1. KSbSe2 [P2/c, #13]: DFT-PBE volume 34.6 Å³/atom [observed: KSbSe2 (P-1): volume 30.48 Å³/atom (diffraction)]
2. ZrTaS4 [P-3m1, #164]: PBE+D3(BJ) volume 20.1 Å³/atom
3. Sr2ZrTiO6 [I4/m]: DFT-PBEsol volume 12.8 Å³/atom
4. rutile hafnium oxide [P42/mnm, #136]: DFT (LDA) volume 12.1 Å³/atom [observed: HfO2 (P21/c): volume 11.53 Å³/atom (diffraction)]
5. Pd6Bi3SbSe4 [Cm, #8]: PET-OMAD-S (machine-learned potential) volume 21.0 Å³/atom
6. PbAl2HfO6 [P-3m1, #164]: CHGNet 0.3.0 (machine-learned potential) volume 12.3 Å³/atom
7. NaBiSO [I41md, #109]: DFT-r2SCAN volume 19.1 Å³/atom
8. MoSTe [P-3m1]: SevenNet-0+D3(BJ) (machine-learned potential) volume 20.0 Å³/atom
9. CaPb [P4/mmm, #123]: SCAN volume 29.3 Å³/atom
10. Mg7GeN6 [Ibam, #72]: PET-OMAD-S (machine-learned potential) volume 11.8 Å³/atom
11. monoclinic niobium ditelluride [C2/m, #12]: DFT-PBE volume 27.1 Å³/atom [observed: volume 26.20 Å³/atom (diffraction)]
12. Co [Fm-3m]: DFT-r2SCAN volume 10.9 Å³/atom [observed: volume 11.13 Å³/atom (291 K, diffraction)]
13. NiPdSi2 [P21, #4]: DFT-PBEsol volume 12.6 Å³/atom
14. TaSi3C4 [P3m1, #156]: DFT-PBEsol volume 11.3 Å³/atom
15. 1T-nickel ditelluride: PET-OMat-S (machine-learned potential) volume 22.8 Å³/atom [observed: volume 22.94 Å³/atom (diffraction)]
16. RhPd [R-3m, #166]: DFT-PBEsol volume 14.0 Å³/atom
17. YSc7In4N12 [I4mm]: DFT-PBEsol volume 11.9 Å³/atom
18. HfSnSi2O8 [Cm]: DFT-PBE volume 11.4 Å³/atom
19. ordered Ga0.25Al0.75Sb [Amm2, #38]: PET-OMat-S (machine-learned potential) volume 30.2 Å³/atom
20. hcp zinc [P63/mmc, #194]: PET-OMAD-S (machine-learned potential) volume 14.2 Å³/atom [observed: volume 15.21 Å³/atom (diffraction)]
21. MgMnS2 [Cm]: DFT-PBE (remark: not the ground state) volume 18.0 Å³/atom
22. ordered In0.125Ga0.375Al0.5P0.75As0.25 [Cm, #8]: DFT-PBE volume 22.2 Å³/atom
23. zhangpeishanite (BaFCl): DFT-PBE volume 24.0 Å³/atom [observed: volume 23.56 Å³/atom (diffraction)]
24. Hf3ZrMoWN6 [R3]: DFT-r2SCAN volume 11.4 Å³/atom